- NiBa<sub>4</sub> (Fdd2, no. 43), (001) plane strained biaxially by -1%: GAM V/N 54.0 Å³ per atom
- TaFePb<sub>2</sub>O<sub>6</sub> (Pmm2, no. 25), under uniaxial strain of +1% in the [001] direction: r²SCAN (remark: not the ground state) V/N 13.2 Å³ per atom
- Au4In (Imma): HSE06 V/N 18.5 Å³ per atom
- C<sub>13</sub>H<sub>10</sub>N<sub>4</sub>O<sub>5</sub> (C2, no. 5), (010) plane strained biaxially by -3%: PET-MAD-S 1.6+D3(BJ) (machine-learned potential) V/N 9.3 Å³ per atom [measured: unstrained C13H10N4O5 (C2): volume 9.89 Å³/atom (120 K, diffraction)]
- C<sub>10</sub>H<sub>12</sub>O<sub>8</sub> (P-1, no. 2): rVV10 (remark: doubtful: the cell isn't fully relaxed) V/N 9.4 Å³ per atom [measured: volume 9.93 Å³/atom (295 K, diffraction)]
- PtRu<sub>5</sub>CoW<sub>5</sub> (Imm2, no. 44): HSE06 V/N 14.2 Å³ per atom
- In<sub>2</sub>AuNi<sub>2</sub>Cu (Cmmm, no. 65), under uniaxial strain of -1.5% in the [001] direction: PET-OMAD-S (machine-learned potential) V/N 16.6 Å³ per atom
- antifluorite K2ReCl6 (Fm-3m): SCAN (remark: not the ground state) V/N 25.7 Å³ per atom [measured: volume 26.64 Å³/atom (diffraction)]
- Ag<sub>8</sub>Ta (I4/mmm, no. 139), (001) plane strained biaxially by +0.8%: GGA-PBEsol V/N 16.8 Å³ per atom
- Ag<sub>3</sub>LiNaKP<sub>2</sub> (R3m, no. 160): GGA-PBEsol V/N 21.6 Å³ per atom
- NbLa<sub>2</sub>LiO<sub>6</sub> (P2<sub>1</sub>/c, no. 14), under uniaxial strain of +1% in the [001] direction: GGA-PBEsol V/N 12.7 Å³ per atom
- rock-salt GaN, (110) plane strained biaxially by -0.75%: N12 V/N 9.1 Å³ per atom [measured: unstrained GaN (P63mc): volume 11.52 Å³/atom (diffraction)]